At the PBE level, Fe₃Co₂Ni (space group P4/mmm) (+1% [001] uniaxial strain) shows a largest spin moment on one atom of 2.710 μB.

According to HSE06, La2TiGaO6 (space group P4/mmm) (at 20 GPa) has a largest spin moment on one atom of 0.420 μB.

At the PBEsol level, Co2AlO4 (space group Fd-3m) shows a largest spin moment on one atom of 2.724 μB.

According to PBE+U, CsMnCoF5 (space group Imma) has a largest spin moment on one atom of 4.670 μB.

At the PBE+U level, LiCoAsO4 (space group Pnma) shows a largest spin moment on one atom of 2.720 μB.

According to PBE, Mn₂Os₅Si₄ (space group Pbam) has a largest spin moment on one atom of 3.300 μB.

According to PBE, LaNi4C (space group P6/mmm) has a largest spin moment on one atom of 0.000 μB.

According to PBEsol, K₂NiO₂ (space group I4/mmm) (ε_biax = -3% in the (001) plane, all other strains zero) has a largest spin moment on one atom of 1.198 μB, an energy relative to the unstrained cell of 8.753 meV/atom and a mean in-plane stress, positive in tension of -2.400 GPa.

At the r2SCAN level, CaMnGe₂O₇ (space group Ama2) shows a largest spin moment on one atom of 2.560 μB.

According to PBE, K₃CrF₇ (space group P4/mbm) (-1.5% [100] uniaxial strain) has a largest spin moment on one atom of 1.843 μB, an energy relative to the unstrained cell of 0.126 meV/atom and a uniaxial stress, positive in tension of -0.191 GPa.

At the PBEsol0 level, LiFeS₂O₈ (space group C2/m) (at 2 GPa) shows a largest spin moment on one atom of 4.276 μB. As measured, LiFeS2O8 (P21/c) at ambient pressure has an ordered moment of 4.33 μB (for Fe, 1.85 K, neutron powder diffraction).

According to PBE+U, Rb2LiFeF6 (space group R-3m) has a largest spin moment on one atom of 4.420 μB.

According to PBE+U, an isolated sheet of CuNiO₄ (+2% equibiaxial in-plane strain) has a largest spin moment on one atom of 0.507 μB.

According to PBE+U, SrNi₂O₄ (space group Pnma) has a largest spin moment on one atom of 1.510 μB.

At the LDA level, NaMnO₂ (space group P1̄) (-2.4% biaxial strain parallel to (001)) shows a largest spin moment on one atom of 3.691 μB. Measurements on unstrained NaMnO2 (P-1) find an ordered moment of 2.92 μB (for Mn, neutron powder diffraction).

At the LDA+U level, Cd₄MnS₅ (space group R3m) (-2% biaxial strain parallel to (0001)) shows a largest spin moment on one atom of 4.452 μB.